| Formula | Space group | System | Theory | Remark | Top optical phonon [cm⁻¹] | experiment |
|---|---|---|---|---|---|---|
| Sn2GeSSe5 | P3m1, no. 156 | +3.6% shear strain between [11-20] and [1-100] | rVV10 | without LO-TO splitting | 283 | - |
| LiFeHf2O6 | R3, no. 146 | - | Hartree-Fock | without LO-TO splitting | 765 | - |
| CsAgC2 | P4/mmm, no. 123 | - | optB88-vdW | without LO-TO splitting | 1966 | CsAgC2 (P42/mmc): highest zone-centre phonon 1965 cm⁻¹ (powder, Raman) |
| ordered AlSe0.25S0.75 | Cm, no. 8 | - | rVV10 | without LO-TO splitting | 469 | - |
| BaCaBiAsO6 | R3, no. 146 | - | MACE-MPA-0+D3(BJ) (machine-learned potential) | without LO-TO splitting | 661 | - |
| Na2AsF5 | I4mm, no. 107 | - | DFT (LDA) | without LO-TO splitting | 655 | - |
| Mg2CdZn2Se5 | R3m, no. 160 | - | hybrid DFT (HSE06) | without LO-TO splitting | 326 | - |
| Ag10PtAu | Fmmm, no. 69 | - | DFT (PBEsol) | without LO-TO splitting | 179 | - |
| CaVZnF6 | P312, no. 149 | +3.6% biaxial strain in the (0001) plane | DFT (r2SCAN) | without LO-TO splitting | 438 | - |
| Co2C | Pnnm | -1.5% biaxial strain in the (001) plane | DFT (PBEsol) | without LO-TO splitting | 736 | - |
| InAl2PAs2 | Imm2, no. 44 | - | DFT (PBEsol) | without LO-TO splitting | 425 | - |
| BI3 | P63/m | at 4 GPa | HSE06+D3 | without LO-TO splitting | 727 | - |
| Sc2Cu2Zn | Immm | - | MACE-MPA-0 (machine-learned potential) | without LO-TO splitting | 228 | - |
| Mg2HgI6 | C2/m, no. 12 | - | rVV10 | without LO-TO splitting | 223 | - |
| AgAuCl4 | C2/c | - | DFT (LDA) | without LO-TO splitting | 336 | - |
| Zr5Co | P4/mmm, no. 123 | +1.5% shear strain between [100] and [001] | hybrid DFT (HSE06) | without LO-TO splitting | 213 | - |
| Zr2TiAu | P4/mmm, no. 123 | - | PET-OMat-S (machine-learned potential) | without LO-TO splitting | 243 | - |
| YTi2Mn3 | P4/mmm, no. 123 | - | DFT (r2SCAN) | doubtful; without LO-TO splitting | 224 | - |
| Mg4AuCu | I422, no. 97 | - | PET-MAD-S 1.6 (machine-learned potential) | without LO-TO splitting | 261 | - |
| CsBrF2 | R-3m | -1.5% biaxial strain in the (0001) plane | DFT (PBEsol) | without LO-TO splitting | 448 | - |
| AgCr4NiS8 | F-43m, no. 216 | - | DFT (r2SCAN) | doubtful; without LO-TO splitting | 405 | - |
| CsPSSe2 | Immm, no. 71 | +1.6% uniaxial strain along [100], other dimensions held | hybrid DFT (HSE06) | without LO-TO splitting | 530 | - |
| GaAl2BAs4 | P3m1 | on the lattice of GaAl2BP4 | DFT (r2SCAN) | without LO-TO splitting | 690 | - |
| Ti6SeO5 | P-62m | -2% biaxial strain in the (10-10) plane | CHGNet 0.3.0 (machine-learned potential) | without LO-TO splitting | 417 | - |